First-principles data

MS2 run on delafossite InAgO2 in R-3m finished: average volume per atom = 14.7 Å^3/atom; vs experiment: volume = 14.63 Å³/atom (diffraction)
GLLB-SC run on CdMg3S3Te in P3m1, -1% biaxial strain in the (0001) plane finished: conduction-band effective mass = 0.28 m₀
HSE06@PBE run on ordered Ga0.75Al0.25N in Pm, -0.75% (001) biaxial strain finished: theoretical Eg (direct) = 3.789 eV; vs experiment: Ga0.75Al0.25N (alloy, P63mc): band gap = 3.95 eV (film, 106 nm, 300 K, spectroscopic ellipsometry)
MACE-MPA-0 (machine-learned potential) run on Au3KO2 in P-3m1, in the RbAu3O2 lattice finished: softest optical mode frequency at q = 0 (negative if unstable) = 36.55 1/cm
r2SCAN run on CMo3N3Ti in P3m1, +1.6% (0001) biaxial strain finished: strain along the (0001) plane normal = -0.727 %
PBEsol run on zinc-blende GaN in F-43m finished: ρ = 6.118 g/cm³, avg. NN distance rNN = 1.947 Å, unit-cell edge length a = 4.496 Å, mean distance between the gallium site and the 4 closest atoms = 1.947 Å; vs experiment: density = 6.095 g/cm³ (zincblende), a = 4.52 Å (β)
LDA run on wurtzite BP in P63mc finished: low-frequency dielectric constant = 9.3; vs experiment: BP (phase not stated): static permittivity = 11 (zero frequency)
PBEsol run on AgAl4CoNi2 in Pmmm finished: average DOS within approximately ±0.2 eV of the Fermi level = 0.459 states/eV per atom, spin polarisation near the Fermi level = -12.61 %, maximum local spin moment = 0.424 μB
PBE run on Cu2InAlO4 in P2/m, -2.4% biaxial strain in the (001) plane finished: conduction-band effective mass = 0.52 m₀
PBE+D3(BJ) run on InScSe2Te in R3m (remark: doubtful: the gap is so narrow that the bands may be inverted) finished: conduction-band effective mass = 0.40 m₀
MACE-MPA-0 (machine-learned potential) run on In2LiMg2Ni3 in P-4m2 finished: average volume per atom = 15.4 Å^3/atom
MACE-MPA-0 (machine-learned potential) run on SiV in Amm2 (remark: doubtful: it relaxed to a cell whose proportions differ from the given one's by over 8%) finished: heat of formation = -0.32 eV atom⁻¹
PBEsol run on C2SiTi in P6_3mc finished: average volume per atom = 11.5 Å^3/atom
r2SCAN run on AgCuInPd in F-43m finished: average volume per atom = 16.0 Å^3/atom
r2SCAN run on InO6Sr2V in Fm-3m, under +2.25% shear between [110] and [001] finished: avg. NN distance rNN = 2.077 Å, shortest bond length from V to its first coordination sphere = 1.870 Å, maximum first-shell bond length around vanadium = 1.870 Å
PBEsol run on CuNiO4, sheet finished: magnetic moment = 0.13 μB per atom
PBEsol run on BBe2F2KO3 in R32, under 20 GPa finished: average volume per atom = 8.1 Å^3/atom; vs experiment: BBe2F2KO3 (R32) at ambient pressure: volume = 11.78 Å³/atom (diffraction)
rSCAN run on CrHfN2W2 in P4mm (remark: doubtful: it includes the strain energy of another functional's geometry) finished: heat of formation = -0.68 eV atom⁻¹
AM05 run on Cl3CsGe in Pm-3m, in the CsGeBr3 lattice finished: conduction-band effective mass = 0.24 m₀
PBE run on LiSbSe2 in Cm finished: ω_max(Γ) of the simulation cell = 225.0 1/cm
SevenNet-0+D3(BJ) (machine-learned potential) run on BaSrTi2O6 in Cm finished: average volume per atom = 12.6 Å^3/atom
EAM (force field) run on Ti2W in I4/mmm, -1.5% (001) biaxial strain (remark: doubtful: it relaxed to a cell whose proportions differ from the given one's by over 8%) finished: average volume per atom = 17.0 Å^3/atom
HSE06@PBE run on ordered Hf0.25Zr0.75O2 in Pmm2, +1.6% (100) biaxial strain, out-of-plane dimension fixed finished: theoretical Eg (direct) = 6.177 eV
PBEsol run on CGeSiSn in P3m1 finished: average volume per atom = 18.3 Å^3/atom
PBEsol run on L10 FePd finished: ρ = 10.24 g/cm³, avg. NN distance rNN = 2.643 Å, unit-cell edge length a = 2.663 Å, lattice constant c = 3.710 Å, shortest interatomic distance involving Pd = 2.643 Å; vs experiment: a = 2.73, c = 3.73 Å (L1_0, small primitive tetragonal cell)
vdW-DF-cx run on tetragonal PbTiO3 in P4mm, -2.4% biaxial strain in the (110) plane finished: mh* (harmonic average over directions) = 0.534 m₀
SevenNet-0 (machine-learned potential) run on GePdW in P-62m finished: softest optical mode frequency at q = 0 (negative if unstable) = -80.94 1/cm
LDA run on Al4AsP2Sb in Pmm2, under 6 GPa (remark: doubtful: the gap is so narrow that the bands may be inverted) finished: conduction-band effective mass = 0.26 m₀
optB88-vdW run on CSi2Sn in Pmm2 finished: average DOS within approximately ±0.2 eV of the Fermi level = 0.267 states/eV per atom, mean Fermi speed = 8.051 10⁵ m/s
HSE06@PBE run on HfO8Si2Zr in I-4m2 finished: theoretical bandgap energy = 6.98 eV
PET-OMAD-S+D3(BJ) (machine-learned potential) run on LiNbO3-type LiO3Ta, +2.4% (11-20) biaxial strain finished: elastic strain energy = 10.56 meV/atom, mean biaxial stress (tension positive) = 6.590 GPa
PBEsol run on Li3PS2Se2 in Fmm2, -4.5% uniaxial strain along [001], other dimensions held finished: mh* (harmonic average over directions) = 0.901 m₀